Computed values

Calculations on GeSi5C2 in Pmm2 (+1.2% uniaxial strain along [100]) with r2SCAN (remark: without LO-TO splitting) yield a highest zone-center phonon of 668 cm⁻¹.
Calculations on ordered In$_{0.25}$Ga$_{0.25}$Al$_{0.5}$Sb in P3m1 with PBEsol yield a shear modulus (Hill average) of 25.56 GPa, a Young's modulus (Hill average) of 65.43 GPa, an elastic constant C11 of 86.07 GPa, an elastic constant C12 of 35.00 GPa, an elastic constant C13 of 25.31 GPa and an elastic constant C33 of 103.0 GPa.
Calculations on AuBaGeSi$_{2}$ in I4mm with HSE06 yield a density of states within about 0.2 eV of the Fermi level of 0.181 states/eV per atom, a shear modulus (Hill average) of 51.49 GPa, a Young's modulus (Hill average) of 125.0 GPa, an elastic constant C11 of 147.1 GPa, an elastic constant C12 of 46.27 GPa and an elastic constant C13 of 38.24 GPa.
With r2SCAN, we obtain for Ag2CdSnSe2Te2 in Fmm2 (remark: without LO-TO splitting) a highest zone-center phonon of 206 cm⁻¹.
Calculations on HgTe$_{3}$Zn$_{2}$ in C222$_{1}$ with PBEsol+D3(BJ) (remark: doubtful: it includes the strain energy of another functional's geometry) yield a formation energy of -0.21 eV per atom.
Calculations on ordered Rb$_{0.5}$Na$_{0.5}$MgSb in P4mm with r2SCAN yield a formation energy of -0.67 eV per atom.
With OFR2, we obtain for V4InSnC2 in P-6m2 a volume of 13.2 Å³ per atom.
With EAM (force field), we obtain for Au$_{5}$Co in Cmmm (remark: not the ground state; doubtful: it relaxed to a cell whose proportions differ from the given one's by over 8%) a bulk modulus of 176 GPa.
With mTASK, we obtain for ordered RbIBr$_{0.5}$Cl$_{0.5}$ in Cm ([001]–[010] shear strain: +3.38%) a calculated band gap of 3.03 eV.
In the lab, Mo2TeSe3 (alloy, P63/mmc) shows an optical gap of 1.42 eV (1 layer, photoluminescence peak). With HSE06+D3(BJ), we obtain for Mo2TeSe3 in C2/m a calculated band gap of 0.92 eV.
With r²SCANh, we obtain for Ga3BN2P2 in P-4m2 a calculated smallest direct gap of 1.067 eV.
With MACE-MPA-0 (machine-learned potential), we obtain for AgO$_{2}$Sr in P4/mmm a volume of 15.3 Å³ per atom.